DFT results

| Crystal | Space group | Case | lab value | Functional | Remark | Theoretical energy gap [eV] |
|---|---|---|---|---|---|---|
| rhombohedral antimony telluride | R-3m, no. 166 | - | band gap = 0.3 eV (tetradymite, 298 K) | r2SCAN+D3(BJ) | - | 0.29 |
| PbS | Amm2 | +0.5% biaxial strain in the (001) plane | unstrained PbS (Fm-3m): band gap = 0.41 eV (direct) | HSE | - | 0.74 |
| Zr$_{2}$Te | Cmcm, no. 63 | under biaxial strain of +3% in the (010) plane, other dimensions fixed | - | HSE | - | 0.00 |
| Sn4HgSe5 | I4/m | - | - | HSE | - | 0.00 |
| PbSnCdSe$_{3}$ | Imm2, no. 44 | - | - | LDA | - | 0.00 |
| phosphorus | Pa-3, no. 205 | P = 3 GPa | P (black phosphorus (orthorhombic), Cmce) at ambient pressure: band gap = 0.33 eV (4.4 K, scanning tunneling spectroscopy) | HSE06+D3(BJ) | - | 0.00 |
| silver thioarsenate | Pmn2$_{1}$, no. 31 | strained +4.5% in shear between [100] and [010] | - | HSE | - | 1.70 |
| indium(III) telluride | Cmc2$_{1}$, no. 36 | (001) in-plane biaxial strain of +0.5% | unstrained In2Te3 (high-temperature, sphalerite, F-43m): band gap = 1.04 eV (298 K) | rev-vdW-DF2 | - | 0.00 |
| Hf$_{6}$Co$_{4}$Si$_{3}$Ge$_{3}$ | Amm2, no. 38 | - | - | HSE | - | 0.00 |
| Cd$_{5}$OTe$_{4}$ | I-4m2, no. 119 | - | - | rSCAN | - | 0.79 |
| ramsdellite-type titanium dioxide | - | ε_[010] = -1.5%, uniaxial | unstrained TiO2 (phase not stated): band gap = 3.2 eV (pure) | DD-r2SCANH | - | 4.57 |
| Mg$_{6}$S$_{5}$Te | R3, no. 146 | - | - | B3LYP | - | 4.12 |
| Pb2HfZrO6 | Fm-3m | - | - | WC | - | 2.33 |
| TiRhCoCd | F-43m | - | - | r2SCAN+SOC | - | 0.00 |
| Ca$_{3}$MgZn$_{2}$N$_{2}$As$_{2}$ | Pm, no. 6 | - | - | HSE | - | 1.18 |
| lanthanum fluoride | P6$_{3}$/mmc, no. 194 | ε_[0001] = -1%, uniaxial | unstrained LaF3 (P-3c1): band gap = 9.7 eV | vdW-DF3-opt2 | - | 6.19 |
| Mg2CuAlSe4 | I-42m | - | - | DD-r2SCANH | - | 3.09 |
| CdGa$_{4}$O$_{7}$ | C2/c, no. 15 | - | - | HSE | - | 3.77 |
| Ga$_{2}$Al$_{3}$AsSb$_{4}$ | Cm, no. 8 | - | - | HSE | - | 1.13 |
| Zr5In2Cd | I4/mmm | - | - | GGA-PBEsol | - | 0.00 |
| Na4TeO5 | I4 | +1% biaxial strain in the (110) plane | - | HSE | - | 3.55 |
| Pb$_{2}$ZnS$_{2}$Se | Cmc2$_{1}$, no. 36 | (001) in-plane biaxial strain of -0.5% | - | HSE | - | 1.58 |
| Zr4TiTaN6 | Amm2 | -2% biaxial strain in the (100) plane | - | PBEsol+DMFT | - | 0.00 |
| SiSb$_{4}$Se$_{7}$ | P-3m1, no. 164 | - | - | HSE | doubtful | 0.36 |